BN [F-43m], at 4.5 GPa
functional: LDA
static dielectric constant ε_0: 6.7
lab value: BN (F-43m) at ambient pressure: static permittivity 7.1 (300 K, infrared reflectivity)

Al2GaAs3 [P3m1], +1.6% uniaxial strain along [1-100], other dimensions held
functional: PBEsol
directionally averaged hole effective mass (harmonic mean): 0.160 m_0
strain energy E_s: 2.298 meV/atom
stress along the uniaxial loading direction (positive for tension): 2.069 GPa

Co4WAl [F-43m]
functional: MACE-MPA-0 (machine-learned potential)
formation energy per atom: -0.07 eV atom⁻¹

AuMn [Pm-3m], on the lattice of MnZn
functional: PBE
calculated electronic band gap: 0.00 eV
lab value: unstrained AuMn (phase not stated): band gap 0 eV (metallic, no gap)

WC-type tantalum(III) nitride
functional: PET-OMAD-S (machine-learned potential)
mean atomic volume: 10.6 A^3/atom
lab value: volume 10.78 Å³/atom (diffraction)

L10 iron palladium
functional: PBEsol
mean density of states in a window of roughly ±0.2 eV centred on E_F: 0.632 states/eV per atom
⟨v_F⟩: 4.689 10⁵ m/s
spin polarization ratio near the Fermi energy: -57.60 %
highest spin magnetic moment among all atomic sites: 2.869 μ_B
lab value: ordered moment 3.01 μB (for Fe, extrapolated from room temperature to 0 K, by neutron diffraction)

La3Ge2N3O4 [I-4m2]
functional: PBEsol
mean atomic volume: 12.5 A^3/atom

ZnCoO2 [P3m1], -0.75% biaxial strain in the (0001) plane
functional: rigid-ion Morse (force field)
remark: not the ground state
strain energy E_s: 0.727 meV/atom
direction-averaged in-plane stress σ_ip (positive for tension): -1.331 GPa

TiAl2SrO6 [R32]
functional: rigid-ion Morse (force field)
mean atomic volume: 10.6 A^3/atom

CdHfO3 [R3c]
functional: PBE
formation energy per atom: -2.54 eV atom⁻¹

Zr2TiS6, two-dimensional crystal, -2.4% uniaxial strain in its plane, at right angles to a shortest lattice vector
functional: PBE
calculated electronic band gap: 0.45 eV

Ge2BiSb3Te8 [R3m]
functional: PET-OMAD-S (machine-learned potential)
remark: doubtful: it includes the strain energy of another functional's geometry
formation energy per atom: -0.12 eV atom⁻¹